Compound & Symmetry & Case & Functional & Average volume per atom [Å^3/atom] & measured \\
\hline
tetragonal FeAsO$_4$ (ferric arsenate) & No. 109 & - & r²SCANh & 9.7 & FeAsO4 (P21/c): volume 12.36 Å³/atom (diffraction) \\
monoclinic PdTa$_2$Se$_6$ & No. 12 & - & r²SCAN+rVV10 & 22.3 & - \\
Mg5Cu3Al & C222 & - & r2SCAN & 17.0 & - \\
monoclinic NaBe$_2$F$_5$ & No. 9 & - & r2SCAN & 12.2 & - \\
Mn4WS8 & Cm & - & r2SCAN & 19.8 & - \\
rhombohedral Li$_4$NbS$_2$Cl$_3$ & No. 160 & - & HSE06+D3 & 14.8 & - \\
orthorhombic K$_2$U$_2$O$_7$ (potassium diuranate) & No. 38 & no spin & r²SCAN+U & 17.3 & K2U2O7 (P21): volume 15.93 Å³/atom (diffraction) \\
UHf2B4 & Immm & no spin & r2SCAN & 12.3 & - \\